{"formula": "CaGeO₃", "sg": "I4₁/a", "xc": "r2SCAN meta-GGA", "magnetic moment per atom [μ_B/atom]": 0.00}
{"formula": "(310)-oriented GaAgS₂ surface", "sg": "P2/m", "xc": "r2SCAN meta-GGA", "remark": "perhaps lowered by a distortion", "surface energy per unit area [J m⁻²]": 0.24}
{"formula": "Mn₃Y₂P₄", "sg": "C2/m", "xc": "r2SCAN+rVV10", "site magnetic moment (max.) [μ_B]": 3.82, "saturation magnetisation μ_0M_s [T]": 0.00, "magnitude of the spin polarization at the Fermi level [%]": 0.00}
{"formula": "CoCr₂Sc", "sg": "Pmma", "xc": "r2SCAN meta-GGA", "site magnetic moment (max.) [μ_B]": 2.85, "saturation magnetisation μ_0M_s [T]": 0.05, "magnitude of the spin polarization at the Fermi level [%]": 35}
{"formula": "PtS", "sg": "I4/mmm", "xc": "HSE06 hybrid DFT", "V/N [A^3/atom]": 22.3, "experimental value": "PtS (P42/mmc): volume = 18.36 Å³/atom (diffraction)"}
{"formula": "Cs₂TeI₄Cl₂", "sg": "C2/m", "xc": "r2SCAN meta-GGA", "bulk modulus K [GPa]": 9}
{"formula": "PtTi2Te4", "sg": "C2/m", "xc": "r2SCAN+rVV10", "magnetic moment per atom [μ_B/atom]": 0.00}
{"formula": "half-Heusler PtLuSb", "sg": "F4̄3m", "xc": "r2SCAN+rVV10", "magnetic moment per atom [μ_B/atom]": 0.00}
{"formula": "Pd₂Mn₃Ca", "sg": "P6/mmm", "xc": "r2SCAN meta-GGA", "site magnetic moment (max.) [μ_B]": 4.03, "saturation magnetisation μ_0M_s [T]": 0.00, "magnitude of the spin polarization at the Fermi level [%]": 0.00, "FM stabilisation energy against the most favourable competing order [meV per magnetic atom]": -97}
{"formula": "InBe₂Si₂N₅", "sg": "P6₃mc", "xc": "r2SCAN meta-GGA", "heat of formation [eV/atom]": -0.78}
{"formula": "Pd₁₂GeSi₅", "sg": "P6̄2m", "xc": "DFT (PBEsol)", "bulk modulus K [GPa]": 198}
{"formula": "LiBiSe2", "sg": "R-3m", "xc": "r2SCAN+rVV10", "G-modulus [GPa]": 26, "Young's modulus of elasticity [GPa]": 64}